Simulation summary

PdAg3 (P63/mmc, No. 194) | DFT (PBEsol) | V/N 16 Å³ per atom
SrTiV2O8 (P-3m1, No. 164) | HSE06 hybrid DFT | V/N 15 Å³ per atom
sodium antimonate (Cmcm, No. 63), +2% uniaxial strain along [010] | DFT (PBEsol) | V/N 12 Å³ per atom [lab value: unstrained NaSbO3 (R-3): volume = 12.92 Å³/atom (diffraction)]
MgNb2Pt9 (P4/mmm, No. 123) | HSE06 hybrid DFT | V/N 15 Å³ per atom
beta-MgMoO4 (C2/m), -0.75% biaxial strain in the (001) plane | r2SCAN meta-GGA | V/N 13 Å³ per atom [lab value: unstrained MgMoO4 (C2/m): volume = 13.23 Å³/atom (293 K, diffraction)]
ordered Ge0.5Si0.5O2 (P-421m, No. 113), -1.6% biaxial strain in the (100) plane | rigid-ion Morse (force field) | V/N 9 Å³ per atom
HfTi2Se6 (P-31m), P-31m order with 67% unlike pairs | rev-vdW-DF2 | V/N 23 Å³ per atom
C6H4N2O4 (P21/c, No. 14), at 3 GPa | rVV10 | V/N 9 Å³ per atom [lab value: C6H4N2O4 (P21/c) at ambient pressure: volume = 10.37 Å³/atom (90 K, diffraction)]
Lu2HfN2S2 (I4/mmm, No. 139) | DFT (PBEsol) | V/N 16 Å³ per atom
Pt2AgCuAl6 (P3m1, No. 156) | r2SCAN meta-GGA | V/N 16 Å³ per atom
SnCd3Se4 (Fmmm) | PET-OMat-S (machine-learned potential) | V/N 25 Å³ per atom
TiIrRhGa (I-4m2) | r2SCAN meta-GGA | V/N 14 Å³ per atom